Calculated properties

With PBE, we obtain for La2ZnTi3O10 (space group I-4m2) (under an applied pressure of 4 GPa) a volume of 12.3 Å³ per atom.
With PBEsol, we obtain for CaBi2Pb (space group P4/mmm) (+1% uniaxial strain along [100]) a calculated band gap of 0.00 eV.
With MACE-MPA-0 (machine-learned potential), we obtain for Hf3WC4 (space group Pm-3m) a lowest optical phonon at the zone centre (negative if imaginary) of 122.7 cm⁻¹.
With r2SCAN+D3(BJ), we obtain for W2Mo2SSe7 (space group Pm) (+3% biaxial strain in the (001) plane) a longest distance from S to its first shell of neighbours of 2.440 Å and a strain normal to the (001) plane of -1.224 %.
Calculations on a sheet of Mo2S3Se (-1.2% biaxial strain in its plane) with BLYP (remark: doubtful) yield an ionization energy of 5.73 eV.
Calculations on Cu4CoPtNi2 (space group P4mm) with PBE yield a volume of 12.0 Å³ per atom.
With HSE06, we obtain for PbSrFeBiO6 (space group F-43m) (under an applied pressure of 4 GPa) a calculated band gap of 0.00 eV.
With PBE+D3(BJ), we obtain for AlBNP (space group P-6m2) (biaxially strained by -2% in the (0001) plane) a lattice constant a of 3.094 Å, a lattice constant c of 6.499 Å, a density of 2.551 g/cm³, a mean distance to the nearest neighbour of 1.786 Å, a shortest distance from N to its first shell of neighbours of 1.786 Å and a longest distance from N to its first shell of neighbours of 1.786 Å.
Calculations on Cs2LiAlI6 (space group P4/mmm) with MACE-MPA-0 (machine-learned potential) yield a lowest optical phonon at the zone centre (negative if imaginary) of -169.4 cm⁻¹.
Calculations on Sc3Ga2N5 (space group C2/m) (in the unit cell of Sc3Al2N5) with PBE yield a calculated smallest direct gap of 1.501 eV.
Calculations on Y2O2Te (space group I4/mmm) (+2% biaxial strain in the (001) plane) with CHGNet 0.3.0+D3(BJ) (machine-learned potential) yield a volume of 19.0 Å³ per atom.
With PBE, we obtain for YTaReZn (space group F-43m) a volume of 18.4 Å³ per atom.
Calculations on TiS (space group F-43m) with PBEsol yield a density of states within about 0.2 eV of the Fermi level of 1.384 states/eV per atom, a mean Fermi velocity of 2.528 10⁵ m/s, a spin polarisation near the Fermi level of 38.14 % and a largest spin moment on one atom of 0.483 μB.
With PET-OMat-S (machine-learned potential), we obtain for PtIr2NiSi4 (space group Pm) a formation energy of -0.66 eV per atom.
Calculations on CsGaS2-mC16 (biaxially strained by +2.4% in the (001) plane) with RPBE yield a volume of 37.6 Å³ per atom. When unstrained CsGaS2 (C2/c) is measured, the volume is 30.83 Å³/atom (diffraction).
Calculations on MgNiTi4O8 (space group F-43m) with PBEsol yield a volume of 10.5 Å³ per atom.
With LDA, we obtain for HAlO2 (space group Cmc21) (-0.8% biaxial strain in the (010) plane) a hole mass (harmonic mean over directions) of 1.204 m_e, an energy relative to the unstrained cell of 1.288 meV/atom and a mean in-plane stress, positive in tension of -3.524 GPa.
With GW (G0W0 from PBE), we obtain for Cs2Se3 (space group Cmc21) a calculated band gap of 1.76 eV.
With PBE0@PBE, we obtain for α-CdSO4 a calculated band gap of 6.00 eV.
Calculations on Al2GaP2As (space group P3m1) (-1% strain applied along the [11-20] axis) with PBE yield a volume of 21.6 Å³ per atom.
Calculations on Pb4SeTe3 (space group R-3m) with CHGNet 0.3.0 (machine-learned potential) yield a volume of 34.1 Å³ per atom.
With PBE, we obtain for RuNi (space group R-3m) (biaxially strained by +2% in the (0001) plane) a lattice constant a of 2.672 Å, a lattice constant c of 12.47 Å, a density of 10.32 g/cm³, a mean distance to the nearest neighbour of 2.588 Å, a shortest distance from Ru to its first shell of neighbours of 2.588 Å and a longest distance from Ru to its first shell of neighbours of 2.672 Å.
Calculations on Hf4ZrW3C8 (space group Cm) with r2SCAN yield a calculated band gap of 0.00 eV.
Calculations on MgZnO2 (space group P3m1) with HSE06 yield a calculated band gap of 3.41 eV. In the lab, Mg0.5Zn0.5O (alloy) shows a band gap of 4.5 eV (film).
Calculations on PdCo2Ni (space group P21/m) with PBE yield a density of states within about 0.2 eV of the Fermi level of 0.935 states/eV per atom, a spin polarisation near the Fermi level of -66.60 % and a largest spin moment on one atom of 1.782 μB.
Calculations on Ge2Sb2Te5 (space group Cm) with PBE yield a density of 5.875 g/cm³, a mean distance to the nearest neighbour of 2.848 Å, a lattice constant a of 13.68 Å, a lattice constant b of 6.121 Å, a lattice constant c of 9.654 Å and a β of the conventional cell of 134.1 °. As measured, Ge2Sb2Te5 (trigonal, P-3m1) has a density of 6.35 g/cm³ (single crystal, X-ray density).
Calculations on Mg3ZnO4 (space group P4/mmm) with PBEsol yield an energy relative to the R-3m structure of -2.12 meV/atom.
With PBEsol, we obtain for WGe2 (space group I4/mmm) a formation energy of -0.04 eV per atom.
With PBE, we obtain for Sr2RuGeO6 (space group I4/m) a density of states within about 0.2 eV of the Fermi level of 0.410 states/eV per atom, a spin polarisation near the Fermi level of -98.13 % and a largest spin moment on one atom of 1.043 μB.
Calculations on SnWO5 (space group Pmn21) (-3.6% strain applied along the [001] axis) with PBEsol yield a longest distance from O to its first shell of neighbours of 2.053 Å and a mean transverse strain of 1.012 %.
Calculations on 2H-WSSe (space group P63mc) (biaxially strained by -2% in the (0001) plane) with PBE+D3(BJ) yield a volume of 17.9 Å³ per atom.
With HSEsol, we obtain for a two-dimensional crystal of Mo2SSe3 (uniaxially strained in-plane by -1%, normal to a shortest lattice vector) a calculated smallest direct gap of 2.171 eV.